According to DD-r²SCANH, LiAlO2 (P41212, No. 92) has a calculated band gap E_g of 8.9 eV. According to r²SCAN+rVV10, CsAu2Bi2 (P21/m) has a calculated band gap E_g of 0.0 eV. According to r2SCAN, orthorhombic WP2 has a calculated band gap E_g of 0.0 eV. When it is measured, the band gap is 0 eV (a metal, no gap). At the r²SCANh level, AgPtO2 (P2/m, No. 10) shows a calculated band gap E_g of 1.4 eV. According to r²SCANh, Y2FeCrO6 (P21/c) has a calculated band gap E_g of 2.5 eV. According to HSE06, K3NdAs2S8 (C2/c, No. 15) (remark: 4f levels left out) has a calculated band gap E_g of 2.8 eV. According to HSE06, Li2CaSiO4 (I-42m, No. 121) has a calculated band gap E_g of 7.2 eV. According to HSE06, C4H2O3 (P212121, No. 19) has a calculated band gap E_g of 4.3 eV.